Simulation summary

When a 2D sheet of Hf3 Se5 Te1 (R3, No. 146) (1L) is calculated with MACE-MPA-0 (machine-learned potential) (remark: doubtful: it includes the strain energy of another functional's geometry), the formation enthalpy is -1.3 eV/atom.
We ran LDA on a 2D sheet of ordered FeS₀.₅Se₀.₅ (P4mm, No. 99) (1L) (remark: doubtful: it includes the strain energy of another functional's geometry) and found that its formation enthalpy is -0.4 eV/atom.
We ran r2SCAN on ScGa2Al3N6 (C2/m) and found that its formation enthalpy is -1.1 eV/atom.
We ran PBE on Fe1 Li1 P1 (P4/nmm, No. 129) (remark: doubtful: it includes the strain energy of another functional's geometry) and found that its formation enthalpy is -0.7 eV/atom.
We ran PBEsol on ordered Ta₀.₅Nb₀.₅P (Cm, No. 8) and found that its formation enthalpy is -1.1 eV/atom.
We ran PBE+D3(BJ) on Mg3ZnTe4 (P63mc) (remark: doubtful: it includes the strain energy of another functional's geometry) and found that its formation enthalpy is -0.7 eV/atom.
When a sheet of Hf3ZrSe8 is calculated with PBE, the formation enthalpy is -1.3 eV/atom.
When PtPdSi (I-4m2) is calculated with PBEsol, the formation enthalpy is -0.7 eV/atom.
When Sb2 Sn1 Te4 (R3̄m, No. 166) is calculated with PET-OMAD-S (machine-learned potential) (remark: doubtful: it includes the strain energy of another functional's geometry), the formation enthalpy is -0.2 eV/atom. Experimentally, Sb2 Sn1 Te4 (R-3m) has a formation enthalpy of -140.4 kJ/mol (298 K, EMF).
When Al2 Ga2 N1 P1 Sb2 (P2, No. 3) is calculated with MACE-MPA-0 (machine-learned potential), the formation enthalpy is -0.2 eV/atom.
When hexagonal LaCl3 (P63/m) is calculated with PBE (remark: doubtful: it includes the strain energy of another functional's geometry), the formation enthalpy is -2.5 eV/atom. When LaCl3 (P63/m) is measured, the formation enthalpy is -253.1 kcal/mol (298 K).
We ran LDA on Ir1 S1 Sb1 (Pmn2₁, No. 31) and found that its formation enthalpy is -0.6 eV/atom.
We ran PBE on rock-salt ZrC and found that its formation enthalpy is -0.9 eV/atom. In experiments on it, the formation enthalpy is -47.7 kcal/mol (298 K).
When Al2B4P5N (Cm) is calculated with PBEsol (remark: doubtful: it includes the strain energy of another functional's geometry), the formation enthalpy is -0.4 eV/atom.
We ran PBE on As1 B1 In1 N1 (R3m, No. 160) (remark: doubtful: it includes the strain energy of another functional's geometry) and found that its formation enthalpy is -0.1 eV/atom.
We ran PET-OMAD-S+D3(BJ) (machine-learned potential) on ordered W₀.₅Mo₀.₅Te₀.₇₅S₀.₂₅Se (Pm, No. 6) and found that its formation enthalpy is -0.5 eV/atom.
When ordered Ti₀.₅Zr₀.₅O₂ (P2₁/c, No. 14) is calculated with PBE, the formation enthalpy is -3.2 eV/atom. Experimentally, ZrTiO4 (alloy, Pbcn) has a formation enthalpy of -2024 kJ/mol (298 K, oxide-melt solution calorimetry).
When Ga1 O7 P1 Sc2 (Cm, No. 8) is calculated with PBEsol (remark: doubtful: it includes the strain energy of another functional's geometry), the formation enthalpy is -2.8 eV/atom.
When Ag3 In4 (Amm2, No. 38) is calculated with r2SCAN, the formation enthalpy is 0.0 eV/atom.
We ran PBE+D3(BJ) on Hf1 S1 Te1 (P3m1, No. 156) and found that its formation enthalpy is -1.2 eV/atom.
We ran PBEsol on Cd1 S4 Te2 Zn5 (Cm, No. 8) and found that its formation enthalpy is -0.6 eV/atom.
When Ge1 S2 (P4₂/nmc, No. 137) is calculated with r2SCAN+D3(BJ), the formation enthalpy is -0.5 eV/atom. Experiment gives Ge1 S2 (P21/c) a formation enthalpy of -125 kJ/mol (at 298 K, by fluorine bomb calorimetry).
When Au1 Li1 Pb8 Rh2 (P422, No. 89) is calculated with PET-OMAD-S (machine-learned potential), the formation enthalpy is -0.1 eV/atom.
We ran rev-vdW-DF2 on ordered MoSe₁.₄Te₀.₆ (Cm, No. 8) (remark: doubtful: it includes the strain energy of another functional's geometry) and found that its formation enthalpy is -0.5 eV/atom.
When ordered BiSbS₀.₅Te₂.₅ (Pm, No. 6) is calculated with r2SCAN+D4 (remark: doubtful: it includes the strain energy of another functional's geometry), the formation enthalpy is -0.2 eV/atom.
When CoBi2Se4 (R-3m) is calculated with rev-vdW-DF2, the formation enthalpy is -0.2 eV/atom.
When Mo1 Ta3 W4 (Pm, No. 6) is calculated with PET-OMat-S (machine-learned potential), the formation enthalpy is 0.1 eV/atom.
When As1 Ba1 F1 Zn1 (P4/nmm, No. 129) is calculated with SevenNet-l3i5 (machine-learned potential), the formation enthalpy is -1.9 eV/atom.
We ran SevenNet-l3i5 (machine-learned potential) on Ba1 O3 Zr1 (Imma, No. 74) and found that its formation enthalpy is -3.2 eV/atom. When Ba1 O3 Zr1 (Pm-3m) is measured, the formation enthalpy is -423.2 kcal/mol, or -3.67 eV/atom (298 K).
We ran PBE+D3(BJ) on Hf1 S1 Se1 (C2/m, No. 12) and found that its formation enthalpy is -1.5 eV/atom.
We ran PBEsol on Fe2 Mn1 Ni5 (Cmmm, No. 65) and found that its formation enthalpy is 0.0 eV/atom.
We ran MACE-MPA-0 (machine-learned potential) on GeHfSn2O8 (P-4m2) and found that its formation enthalpy is -2.0 eV/atom.